Computed values

formula  symmetry  case  observed  functional  remark  result
SnS  F-43m  -  SnS (Pnma): volume = 24.31 Å³/atom (diffraction)  PBEsol  -  cell volume per atom 33.1 Å³ per atom
PbTe (lead(II) telluride)  Fm-3m  -  smallest direct gap = 0.32 eV (rocksalt, 300 K, direct)  HSE06  -  theoretical minimum direct band gap 0.971 eV
TiW  Cmmm  -  -  r2SCAN  -  DOS within ~0.2 eV of E_F 1.303 states/eV per atom; Fermi-surface average of v_F 4.132 10⁵ m/s
Ta2NbWCo12  I4/mmm  (001) biaxial strain, ε = +0.8%  -  PBEsol  -  cell volume per atom 11.6 Å³ per atom
cubic aluminium nitride  F-43m  (111) biaxial strain, ε = -1%  unstrained AlN (zincblende, F-43m): band gap = 5.4 eV (0 K)  HSE06  -  theoretical band-gap energy 4.56 eV
2H-tungsten(IV) selenide  -  (0001) biaxial strain, ε = +1%  unstrained WSe2 (P63/mmc): static permittivity = 9 (along c)  PBE+D3(BJ)  -  static dielectric constant 13.3
ZrSiO4 (zirconium orthosilicate)  F-43m  -  -  PBEsol  -  theoretical minimum direct band gap 5.023 eV
ZnPtF6  R-3  uniaxially strained by +1% along [11-20]  -  PBEsol  doubtful  electron effective mass m* 2.64 m0